Calculated properties

tetragonal Ba2CoCuN (P4/mmm, no. 123), at the lattice parameters of Ba2CoAuN by HSE06 (remark: doubtful) => max. atomic spin moment ms 0.048 μ_B
orthorhombic Sn4SbAs2 (Fmm2, no. 42) by HSE12s => computed band gap 0.0 eV
rhombohedral Ag3In2Sn3 (R-3m, no. 166) by HISS (remark: doubtful: it relaxed to a cell whose proportions differ from the given one's by over 8%) => DOS near EF (about ±0.2 eV) 0.290 states/eV per atom
trigonal Mo4Co3Pt3 (P3m1, no. 156) by N12 => DOS near EF (about ±0.2 eV) 1.110 states/eV per atom, spin polarisation in the vicinity of the Fermi level -24.31 %, max. atomic spin moment ms 1.743 μ_B
tetragonal UIrGa5 (P4/mmm, no. 123), uniaxial [100] strain of +1% by SevenNet-0 (machine-learned potential) => volume 18 Å³ per atom; vs experiment: unstrained UIrGa5 (P4/mmm): volume 17.96 Å³/atom (diffraction)
rhombohedral Ta5Al2C3 (R-3m, no. 166) by SevenNet-l3i5 (machine-learned potential) (remark: without LO-TO splitting) => top zone-centre optical mode 626 cm-1
C2H4As4 (Cc) by LDA => conduction-band effective mass 0.70 m_0
tetragonal AgInS2, biaxial ε∥ = +0.75%, (001) plane by PBE0-1/3 => computed minimum direct band gap 2.781 eV; vs experiment: unstrained AgInS2 (chalcopyrite, I-42d): band gap 1.9 eV (direct, at unspecified low temperature, electroreflectance)
Pd5Ni4 (Immm), -2% uniaxial strain along [100] by SevenNet-0 (machine-learned potential) => energy difference ΔE with respect to the unstrained lattice 2.187 meV/atom, uniaxial stress (tension positive) -2.820 GPa
monoclinic PdAuCu3 (C2/c, no. 15) by AM05 => DOS near EF (about ±0.2 eV) 0.311 states/eV per atom
K2ZrCu2S4 (C2/m) by PET-OMat-S (machine-learned potential) => bulk elastic modulus 46 GPa
orthorhombic AgCu2MnSe4 (Ama2, no. 40) by r2SCAN => computed band gap 0.0 eV